DFT results

Q: What does PBEsol give for Rb$_2$PbTe$_2$ in #72 (-0.75% biaxial strain in the (001) plane)?
A: The energy relative to the unstrained cell is 0.476 meV/atom and the mean in-plane stress, positive in tension is -0.218 GPa.

Task: estimate the evGW0@PBEsol result for tin(IV) selenide in #14.
Answer: calculated smallest direct gap 2.622 eV
In the lab, SnSe2 (P-3m1) shows a smallest direct gap of 1.62 eV (optical measurement).

Task: estimate the LDA result for ScCrFe$_2$C in #123.
Answer: calculated band gap 0.00 eV

Task: estimate the BLYP result for ZrO2 in P42/nmc (+1.5% shear strain between [001] and [110]).
Answer: calculated smallest direct gap 4.210 eV
Experiment gives ZrO2 (tetragonal, P42/nmc) a smallest direct gap of 5.87 eV (film, nanostructure, 5 nm layers in Al2O3 nanolaminate, Al2O3 absorption subtracted, optical transmission and reflection).